{"compound": "SnSiO4", "space_group": "No. 4", "method": "HSE06@PBE", "calculated width of the largest electronic gap close to EF [eV]": 4.278, "calculated ε(lowest unoccupied) − ε(highest occupied) [eV]": 4.278}
{"compound": "Ge3Si3N8", "space_group": "R3", "method": "SCAN", "calculated width of the largest electronic gap close to EF [eV]": 3.483, "calculated ε(lowest unoccupied) − ε(highest occupied) [eV]": 3.483}
{"compound": "HgZnSeTe", "space_group": "No. 160", "system": "neutral tellurium self-interstitial (Te_{i}), 28-atom host supercell", "method": "HSE06", "calculated width of the largest electronic gap close to EF [eV]": 1.312, "calculated ε(lowest unoccupied) − ε(highest occupied) [eV]": 1.312}
{"compound": "BiSbSeTe2", "space_group": "No. 1", "system": "neutral selenium vacancy defect (VSe) (3-fold site), 30-atom host supercell", "method": "HSE06@PBE", "calculated width of the largest electronic gap close to EF [eV]": 0.343, "calculated ε(lowest unoccupied) − ε(highest occupied) [eV]": 0.343}
{"compound": "α-NaAlO2", "space_group": "No. 166", "system": "neutral sodium vacancy defect (VNa), 52-atom host supercell", "method": "r²SCAN", "calculated width of the largest electronic gap close to EF [eV]": 5.511, "calculated ε(lowest unoccupied) − ε(highest occupied) [eV]": 0.000}
{"compound": "CrSiTe3", "space_group": "No. 148", "method": "HSE06", "calculated width of the largest electronic gap close to EF [eV]": 0.704, "calculated ε(lowest unoccupied) − ε(highest occupied) [eV]": 0.704, "highest spin magnetic moment among all atomic sites [Bohr magnetons]": 3.270, "experimental value": "band gap 0.4 eV (layered rhombohedral R-3, single crystal, 300 K, UV-visible absorption), ordered moment 2.8 μB (rhombohedral van der Waals layered, single crystal, for Cr, 2 K, isothermal magnetization)"}
{"compound": "CuAlSSe", "space_group": "No. 8", "system": "arsenic atom occupying a selenium lattice site (AsSe), ε_biaxial = -2.25%, strain plane (11-20) in the ordered-cell basis, doping level 1/9", "method": "PBE", "calculated width of the largest electronic gap close to EF [eV]": 0.382, "calculated ε(lowest unoccupied) − ε(highest occupied) [eV]": 0.000}
{"compound": "WMoO6", "space_group": "No. 103", "system": "nitrogen atom occupying an oxygen lattice site (NO) (next to 1 W), substitution level 1/24", "method": "rSCAN", "calculated width of the largest electronic gap close to EF [eV]": 0.585, "calculated ε(lowest unoccupied) − ε(highest occupied) [eV]": 0.000}
{"compound": "HfSiC2", "space_group": "R3m", "system": "Bi substituting for Hf, under +2.25% of biaxial strain in the (0001) plane (on the ordered crystal's own axes), 1 in 7", "method": "PBE", "remark": "doubtful: the moment doesn't fit the electron count, so bands are partly filled on this k-mesh", "calculated width of the largest electronic gap close to EF [eV]": 1.166, "calculated ε(lowest unoccupied) − ε(highest occupied) [eV]": 0.000}
{"compound": "GeHfO4", "space_group": "No. 186", "system": "neutral oxygen vacancy defect (VO) (site 2 of 2), 36-atom host supercell", "method": "r²SCAN", "calculated width of the largest electronic gap close to EF [eV]": 4.234, "calculated ε(lowest unoccupied) − ε(highest occupied) [eV]": 4.234}
{"compound": "thortveitite (Sc2Si2O7)", "space_group": "No. 12", "method": "PBEsol", "calculated width of the largest electronic gap close to EF [eV]": 4.298, "calculated ε(lowest unoccupied) − ε(highest occupied) [eV]": 4.298}
{"compound": "diamond cubic Si", "space_group": "Fd-3m", "method": "LAK", "calculated width of the largest electronic gap close to EF [eV]": 1.201, "calculated ε(lowest unoccupied) − ε(highest occupied) [eV]": 1.201, "experimental value": "band gap 1.11 eV (cubic)"}
{"compound": "Mg2SSe", "space_group": "Cm", "method": "HSE06@PBE", "calculated width of the largest electronic gap close to EF [eV]": 3.855, "calculated ε(lowest unoccupied) − ε(highest occupied) [eV]": 3.855}
{"compound": "WZ AlAs", "method": "PBE0", "calculated width of the largest electronic gap close to EF [eV]": 3.336, "calculated ε(lowest unoccupied) − ε(highest occupied) [eV]": 3.336, "experimental value": "AlAs (phase not stated): band gap 2.22 eV (77 K, indirect, excitonic gap, photoluminescence)"}
{"compound": "galena (PbS)", "space_group": "No. 225", "method": "HSE06", "calculated width of the largest electronic gap close to EF [eV]": 0.954, "calculated ε(lowest unoccupied) − ε(highest occupied) [eV]": 0.954, "experimental value": "band gap 0.41 eV (powder, diffuse reflectance)"}
{"compound": "tetragonal HfO2", "system": "neutral oxygen vacancy defect (VO), 24-atom host supercell", "method": "HSE06@PBE", "calculated width of the largest electronic gap close to EF [eV]": 3.603, "calculated ε(lowest unoccupied) − ε(highest occupied) [eV]": 2.327, "experimental value": "undoped HfO2 (amorphous): band gap 5.7 eV (electron energy loss spectroscopy)"}